Simulation summary

When t-ZrO2 (at 6 GPa) is calculated with HSE06@PBE, the theoretical band gap is 6.09 eV. In the lab, ZrO2 (tetragonal, P42/nmc) at ambient pressure shows a band gap of 5.8 eV.

We ran HSE06@PBE on 4H-ZnS [P6_3mc, No. 186] (started as P63mc (form 1)) and found that its theoretical band gap is 3.18 eV. Experiment gives ZnS (P63mc) a band gap of 3.85 eV (4H).

When PbTiO3 [Amm2] (+2% biaxial strain in the (001) plane) is calculated with PBE0, the theoretical band gap is 4.23 eV.

We ran r²SCAN on hexagonal AgZn3 [P-6m2, No. 187] (+1.2% biaxial strain in the (0001) plane) and found that its theoretical band gap is 0.00 eV. Experimentally, unstrained Ag0.25Zn0.75 (alloy, P63/mmc) has a band gap of 0 eV (a metal, no gap).

We ran LDA+SOC on 1T-TiSe2 and found that its theoretical band gap is 0.00 eV. When it is measured, the band gap is 0.08 eV (1T, normal state (1x1x1), 300 K, ARPES).

We ran r²SCAN on rhombohedral SnGeSeTe [R3m, No. 160] (+2.25% shear strain between [0001] and [1-100]) and found that its theoretical band gap is 0.47 eV.

When tetragonal K2SnCl6 is calculated with rSCAN, the theoretical band gap is 3.18 eV.

When PbMgSe2 [P3m1] is calculated with HSE06@PBE, the theoretical band gap is 1.57 eV.

We ran HSE06@PBE on monoclinic BaCaZr2O6 [Pm, No. 6] and found that its theoretical band gap is 5.03 eV.

We ran GLLB-SC on orthorhombic Ag5PS4Cl2 [Amm2, No. 38] (+1.6% biaxial strain in the (010) plane, other dimensions held) and found that its theoretical band gap is 2.52 eV. Experimentally, unstrained Ag5PS4Cl2 (Amm2) has an optical gap of 2.71 eV (at room temperature, by diffuse reflectance).

When C11b Hf2Cu is calculated with LDA, the theoretical band gap is 0.00 eV.

When orthorhombic Pd3Nb2Se8 [Pbam, No. 55] (-3.6% biaxial strain in the (010) plane) is calculated with PBE0, the theoretical band gap is 1.38 eV.

When trigonal Al6P5N [P31m, No. 157] (-1.2% biaxial strain in the (0001) plane) is calculated with PBE, the theoretical band gap is 1.44 eV.

When a nanosheet of Bi5SbS9 (+1% biaxial strain in its plane) is calculated with HSE03, the theoretical band gap is 1.20 eV.

We ran revPBE+D3 on β-Ag2Te [P2_1/c, No. 14] (-4.5% biaxial strain in the (010) plane) and found that its theoretical band gap is 0.00 eV. When unstrained Ag2Te (P21/c) is measured, the band gap is 0.06 eV.

We ran LDA on cubic Bi2O3 [Fd-3m, No. 227] (-0.5% biaxial strain in the (111) plane) and found that its theoretical band gap is 2.16 eV. In experiments on Bi2O3 (phase not stated), the band gap is 2.8 eV (n-type electrode).